First-principles data

Task: estimate the r2SCAN meta-GGA result for Ca5O8Cl2 (C2).
Answer: calculated direct gap E_g^dir 4.24 eV

Task: estimate the r2SCAN+rVV10 result for K2OsBr6 (P21/c).
Answer: spin polarisation of the current along its most favourable direction 0.0 %, largest altermagnetic splitting between spin-up and spin-down bands 0.00 eV, average altermagnetic spin splitting 0.000 eV and stabilization energy of the best altermagnetic state over the best non-altermagnetic state -16.4 meV per magnetic atom

Task: estimate the r2SCAN+U fit to orders result for Rb2CrI4Br (I4mm) (transition: Curie).
Answer: θ_CW (fit to energies of magnetic configurations) 6 K and magnon bandwidth from energy mapping 4 meV

Task: estimate the r2SCAN meta-GGA result for NiCs3O3 (P21/m).
Answer: mean atomic volume 26.5 Å³ per atom

Q: What does r2SCAN+U+rVV10 give for NiMg3O4 (Pm-3m)?
A: The formation enthalpy is -2.61 eV per atom.

Task: estimate the HSE06 hybrid DFT result for InAuRb2I6 (P1).
Answer: calculated direct gap E_g^dir 2.83 eV

Q: What does r2SCAN+rVV10 give for PbCl2-type BaF2?
A: The density ρ is 5.54 g/cm^3, the ΔE vs. competing phases is -831 meV per atom and the E_coh is 5.55 eV per atom.
Experiment gives it a density of 5.409 g/cm³ (orthorhombic). Experiment gives BaF2 (Fm-3m) a cohesive energy of 366.7 kcal/mol.

Task: estimate the DFT (PBE) result for perovskite MnHgO3.
Answer: formation enthalpy -0.96 eV per atom

Task: estimate the r2SCAN meta-GGA result for BaH2 (P42/mnm).
Answer: formation enthalpy -0.46 eV per atom
As measured, BaH2 (α, PbCl2 type, Pnma) has a formation enthalpy of -172 kJ/mol (298 K).

Q: What does r2SCAN meta-GGA give for Ni8La3 (P-4m2)?
A: The calculated energy gap is 0.00 eV.

Q: What does HSE06 hybrid DFT give for LaBi2O4Cl (P4/mmm)?
A: The calculated energy gap is 2.20 eV.
Experiment gives LaBi2O4Cl (P21/c) a band gap of 2.79 eV (powder, optical absorption edge).

Q: What does r2SCAN meta-GGA give for Lu2Sr2O5 (P21/m)?
A: The mean atomic volume is 14.8 Å³ per atom.

Q: What does r2SCAN meta-GGA give for W3P (I-4)?
A: The net magnetic moment μ is 0.00 μB per atom.

Task: estimate the r2SCAN+U result for CrMnCuO4 (Imma).
Answer: largest local moment 3.17 μB, magnetisation μ_0M 0.97 T, unsigned degree of spin polarisation at E_F 100 % and ferromagnetic stabilization energy relative to the lowest competing magnetic order 26 meV per magnetic atom

Q: What does r2SCAN+rVV10 give for PbHfCl6 (Amm2)?
A: The formation enthalpy is -1.76 eV per atom.

Task: estimate the r2SCAN meta-GGA result for Al2LuF9 (P-3m1).
Answer: formation enthalpy -4.00 eV per atom